Calculated properties

Crystal	Space group	System	Theory	Remark	Cell volume per atom [Å3/atom]	experiment
stibnite Sb2S3	Pnma	(001) in-plane biaxial strain of +4.5%	DFT (LDA)	-	24.1	unstrained Sb2S3 (Pnma): volume 24.41 Å³/atom (diffraction)
Mg3RhAl3Si2	P-62m	-	PET-OMat-S (machine-learned potential)	-	17.2	-
RuPt3Cu2Al6	I4mm	-	PET-MAD-S 1.6 (machine-learned potential)	-	13.8	-
InTlSe2	R3m	-	PET-OMAD-S (machine-learned potential)	-	26.0	InTlSe2 (I4/mcm): volume 27.77 Å³/atom (diffraction)
BaCaSr4In2O2	I4/mmm	-	DFT-HSE06	-	28.2	-
Hf2VC	P63/mmc	-	PET-OMat-S (machine-learned potential)	-	15.9	-
CGe3Si	Imm2	-	DFT-PBEsol	-	17.5	-
Al3N2As	Cm	-	DFT-PBEsol	-	13.9	-
SnGe2	Pnnm	-	DFT-HSE06	-	23.3	-
TeO3	R-3c	-	DFT-PBEsol	-	11.8	volume 11.35 Å³/atom (diffraction)
TaAl5	Cm	-	DFT-r2SCAN	-	16.1	-
YNi2Si2	I4/mmm	(110) in-plane biaxial strain of +2%	DFT (LDA)	-	14.4	unstrained YNi2Si2 (I4/mmm): volume 14.97 Å³/atom (diffraction)
CsCl-type IrAl	-	(110) in-plane biaxial strain of +0.75%	DFT-HSE06	-	13.4	-
Cu2GeO2	C2/c	-	DFT-PBEsol	-	12.4	-
Ti2CAs	P63/mmc	-	TPSS	-	13.2	-
BaGa2Te4	Cccm	-	DFT-r2SCAN	-	36.1	-
ScNaSSe	R3m	-	DFT (LDA)	-	22.6	-
SrAl2O4	C2	-	rigid-ion Morse (force field)	-	13.3	SrAl2O4 (P21): volume 13.71 Å³/atom (diffraction)
Co2Mn3O8	P63mc	-	SevenNet-l3i5 (machine-learned potential)	not the ground state	10.7	Co2Mn3O8 (Pmn21): volume 10.16 Å³/atom (diffraction)
Ca3PbF8	Pm-3m	-	optPBE-vdW	-	15.0	-
Co4Ga3Ge	P4/mmm	+0.5% uniaxial strain along [110]	DFT-HSE06	doubtful	11.9	-
BaAlGaPo4	I222	-	HISS	-	38.0	-
TaCu2	Fmmm	-	DFT-HSE06	-	14.0	-
Y2CuPt	Fm-3m	-	DFT (LDA)	-	19.7	-